DFT results

Task: estimate the r2SCAN meta-GGA result for orthorhombic LaTiO3 (Pnma).
Answer: unit-cell parameter a 5.594 Å, unit-cell parameter b 7.902 Å and unit-cell edge length c 5.558 Å
Measurements on it find a = 5.616 Å (293 K, neutron powder diffraction, on the paper's own axes).